Q: What does GGA-PBE give for Heusler Ru2NbSn?
A: The largest atom-resolved magnetic moment is 0.25 μ_B, the net magnetization is 0.10 T, the spin polarization ratio at the Fermi energy (absolute value) is 36 % and the min(E_non-FM) − E_FM is 1 meV per magnetic atom.

Task: estimate the r²SCAN result for TlV5S8 (Cm).
Answer: largest atom-resolved magnetic moment 1.67 μ_B, net magnetization 0.09 T and min(E_non-FM) − E_FM -17 meV per magnetic atom

Q: What does r²SCAN+U give for Sr2CoTiO6 (Fm-3m) (remark: the magnetic order is undecided)?
A: The largest atom-resolved magnetic moment is 0.89 μ_B, the net magnetization is 0.10 T and the min(E_non-FM) − E_FM is 1 meV per magnetic atom.

Q: What does r²SCAN give for CePtSn (Pnma)?
A: The largest atom-resolved magnetic moment is 0.94 μ_B, the net magnetization is 0.00 T, the spin polarization ratio at the Fermi energy (absolute value) is 0.0 % and the min(E_non-FM) − E_FM is -3 meV per magnetic atom.
In experiments on it, the ordered moment is 0.84 μB (single crystal, for Ce, 2 K, neutron diffraction).

Q: What does r²SCAN give for KFeO2 (potassium ferrite) (Pna21)?
A: The largest atom-resolved magnetic moment is 3.50 μ_B, the net magnetization is 0.00 T and the min(E_non-FM) − E_FM is -453.8 meV per magnetic atom.
Measurements on KFeO2 (Pbca) find an ordered moment of 3.91 μB (for Fe).

Task: estimate the r²SCAN+U result for MnNbF6 (P-1).
Answer: largest atom-resolved magnetic moment 4.25 μ_B and net magnetization 0.00 T

Task: estimate the r²SCAN result for LuCu6O8Cl (Fm-3m).
Answer: largest atom-resolved magnetic moment 0.54 μ_B, net magnetization 0.12 T, spin polarization ratio at the Fermi energy (absolute value) 98 % and min(E_non-FM) − E_FM -5 meV per magnetic atom

Task: estimate the r²SCAN result for YSc2Si2 (P42/mnm) (remark: the magnetic order is undecided).
Answer: largest atom-resolved magnetic moment 0.16 μ_B, net magnetization 0.07 T, spin polarization ratio at the Fermi energy (absolute value) 13 % and min(E_non-FM) − E_FM 4 meV per magnetic atom

Task: estimate the r²SCAN result for Ce3Pt2Sn3 (Cmcm).
Answer: largest atom-resolved magnetic moment 1.02 μ_B, net magnetization 0.00 T, spin polarization ratio at the Fermi energy (absolute value) 0.0 % and min(E_non-FM) − E_FM -12 meV per magnetic atom

Task: estimate the GGA-PBE result for Gd2ZnIn (Fm-3m).
Answer: largest atom-resolved magnetic moment 7.14 μ_B, net magnetization 1.68 T, spin polarization ratio at the Fermi energy (absolute value) 13 % and min(E_non-FM) − E_FM 19 meV per magnetic atom

Task: estimate the r²SCAN+U result for BeCoTe2O6 (P21).
Answer: largest atom-resolved magnetic moment 2.53 μ_B, net magnetization 0.00 T and min(E_non-FM) − E_FM -8 meV per magnetic atom

Task: estimate the r²SCAN result for Li2TiS2 (P-3m1) (remark: the magnetic order is undecided).
Answer: largest atom-resolved magnetic moment 1.38 μ_B and net magnetization 0.00 T

Task: estimate the r²SCAN result for ordered Mg0.8Zn0.2Zr (P4mm).
Answer: largest atom-resolved magnetic moment 0.07 μ_B, net magnetization 0.01 T, spin polarization ratio at the Fermi energy (absolute value) 0.0 % and min(E_non-FM) − E_FM 1 meV per magnetic atom

Task: estimate the r²SCAN result for ScMnBe4 (P63mc).
Answer: largest atom-resolved magnetic moment 3.25 μ_B, net magnetization 0.00 T, spin polarization ratio at the Fermi energy (absolute value) 0.0 % and min(E_non-FM) − E_FM -55 meV per magnetic atom

Task: estimate the r²SCAN+U result for CuCoO(PO4) (Imma).
Answer: largest atom-resolved magnetic moment 2.39 μ_B, net magnetization 0.14 T, spin polarization ratio at the Fermi energy (absolute value) 98 % and min(E_non-FM) − E_FM -87 meV per magnetic atom

Task: estimate the GGA-PBE result for Cs4EuSi2Te6 (C2).
Answer: largest atom-resolved magnetic moment 6.89 μ_B, net magnetization 0.14 T and min(E_non-FM) − E_FM 0.0 meV per magnetic atom

Q: What does r²SCAN+U give for Rb10Li4Fe5O20 (Cmc21) (remark: the magnetic order is undecided)?
A: The largest atom-resolved magnetic moment is 2.34 μ_B and the net magnetization is 0.25 T.

Q: What does r²SCAN+U+rVV10 give for Mn(HCO2)2 (P21/c)?
A: The largest atom-resolved magnetic moment is 4.24 μ_B, the net magnetization is 0.00 T and the min(E_non-FM) − E_FM is -9 meV per magnetic atom.

Task: estimate the r²SCAN+U result for Fe2VO5 (Cmc21).
Answer: largest atom-resolved magnetic moment 3.91 μ_B, net magnetization 0.00 T and min(E_non-FM) − E_FM -98 meV per magnetic atom

Q: What does r²SCAN+U give for monoclinic yttrium nickelate perovskite?
A: The largest atom-resolved magnetic moment is 1.48 μ_B, the net magnetization is 0.22 T and the min(E_non-FM) − E_FM is 17 meV per magnetic atom.
When it is measured, the ordered moment is 0.7 μB (monoclinic distorted perovskite, insulating state, powder, for Ni).

Task: estimate the r²SCAN result for ScCrH4 (P4/mmm).
Answer: largest atom-resolved magnetic moment 2.51 μ_B, net magnetization 0.74 T, spin polarization ratio at the Fermi energy (absolute value) 27 % and min(E_non-FM) − E_FM 93.2 meV per magnetic atom

Task: estimate the r²SCAN result for TlFeS2 (Cc).
Answer: largest atom-resolved magnetic moment 3.35 μ_B, net magnetization 0.00 T and min(E_non-FM) − E_FM -551.4 meV per magnetic atom
Experiment gives TlFeS2 (C2/m) an ordered moment of 1.85 μB (for Fe, moment perpendicular to chain).

Task: estimate the r²SCAN result for GdScBe2Si2 (P-3m1).
Answer: largest atom-resolved magnetic moment 7.16 μ_B, net magnetization 0.90 T, spin polarization ratio at the Fermi energy (absolute value) 32 % and min(E_non-FM) − E_FM 8 meV per magnetic atom

Task: estimate the r²SCAN result for RbUN2 (Imma).
Answer: largest atom-resolved magnetic moment 0.67 μ_B, net magnetization 0.00 T and min(E_non-FM) − E_FM -18 meV per magnetic atom